Computed values

At the r2SCAN level, monoclinic Sr2BN2I in P2_1/m shows an atomic volume of 24.1 Å³ per atom. In the lab, it shows a volume of 23.97 Å³/atom (diffraction).